DFT results

Rb3Nb2S11 (space group C2/c) | PET-OMAD-S (machine-learned potential) (remark: without LO-TO splitting) | maximum zone-center phonon frequency (no LO-TO splitting): 514 cm^-1
B2AsBi (space group R3m), +2% uniaxial strain along [11-20] | rMGGAC | computed band gap E$_g$: 0.38 eV
Nb2 O9 Si1 Y2 (space group C2/m) | HSE06 | computed minimum direct band gap: 1.442 eV
Cu4 Mg1 Nb1 (space group F-43m) | PBEsol+DMFT | largest long-lived d-shell local moment in the paramagnetic state: 0.650 μ_B | largest instantaneous d-shell magnetic moment: 1.976 μ_B | m*/m$_{band}$: 1.311
D022 VPt$_3$, biaxial ε$_∥$ = -2.4%, (001) plane | PBEsol | magnetization M: 0.13 μB/atom [observed: unstrained VPt3 (I4/mmm): saturation moment per atom 0.025 μB (4.2 K, high-field magnetization to 150 kOe)]
ScFeSb (space group P63mc), no spin | LDA | N(E) within ~0.4 eV of E$_F$: 1.068 states/eV per atom
O6 Ru1 Sr3 (space group C2/m), under uniaxial strain of -1% in the [100] direction | HSE06 | highest spin magnetic moment among all atomic sites: 1.448 μ_B
Rb3NbO4 (space group I-42m) | SCAN | m$_e$*: 0.58 mₑ
1T-VTe2 (space group P-3m1), spins alternating (10-10) planes | MS-PBEl | magnetization M: 0.00 μB/atom
Lu6 N2 O3 (space group C2/m) | r²SCAN | atomic volume: 14.2 Å³/atom
Al1 Ga3 Se1 Te3 (space group Cm), biaxial ε$_∥$ = +0.5%, (001) plane | rev-vdW-DF2 | strain energy E$_s$: 0.324 meV atom⁻¹ | half-trace of the in-plane stress tensor (compression negative): 0.421 GPa
N6 W1 Zr3 (space group Cmc2$_1$) | GLLB-SC | computed band gap E$_g$: 3.06 eV
Ru2Co3Ag3 (space group Pmm2) | PBEsol | N(E) within ~0.2 eV of E$_F$: 0.928 states/eV per atom | near-E$_F$ spin polarization: -23.42 % | highest spin magnetic moment among all atomic sites: 1.801 μ_B
Cd1 Hg1 Te4 Zn2 (space group Cm), biaxial ε$_∥$ = +1%, (001) plane | PBEsol | computed minimum direct band gap: 0.268 eV
zinc blende SiGe, under uniaxial strain of -1% in the [001] direction | GFN1-xTB (tight binding) (remark: doubtful: the gap is so narrow that the bands may be inverted) | m$_e$*: 0.31 mₑ
Ni1 Pd3 Sb6 Sn2 (space group R-3) | r²SCAN | N(E) within ~0.4 eV of E$_F$: 0.406 states/eV per atom